Computed values

According to DFT (r2SCAN), Er3CuSiS7 (space group P63, No. 173) has an electronic permittivity of 6.98.

At the r2SCAN+rVV10 level, BaCdSb2 (space group I4/mmm) shows a highest vibration at Γ, without the longitudinal shift of 158 cm⁻¹ and a lowest optical vibration of -143 cm⁻¹.

At the r2SCAN+D4 level, Bi2S3 (space group R-3m, No. 166) shows a volume of 26.5 Å³/atom. When Bi2S3 (Pnma) is measured, the volume is 25.36 Å³/atom (diffraction).

At the DFT (r2SCAN) level, CaBe2N2 (space group P-3m1, No. 164) shows a calculated Kane energy of the transition across the least direct gap of 1.39 eV.

According to r2SCAN+rVV10, Ba2SrTeO6 (space group R-3, No. 148) has a formation energy of -2.64 eV/atom.

At the the Bethe-Salpeter equation (on r2SCAN's bands) level, ordered Cs0.2Li0.8Cl (space group Cmmm, No. 65) shows a binding energy of the lowest singlet exciton by the Bethe-Salpeter equation of 0.981 eV, a height of the first bright exciton above the lowest singlet of 0.000 meV, a separation of the lowest singlet from the first that isn't dark of 0.000 meV, a total oscillator strength of the first bright exciton of 2.42 per nm³, a best-polarised oscillator strength of the first bright exciton of 7.3 per nm³ and a height of the lowest singlet exciton above the lowest triplet of 114.2 meV.

At the r2SCAN+rVV10 level, Li4BaBi2Te (space group P4/mmm, No. 123) shows a formation energy of -0.93 eV/atom.

At the r2SCAN+rVV10 level, SmAgS2 (space group R-3m, No. 166) (remark: 4f levels left out) shows a calculated band gap of 2.19 eV.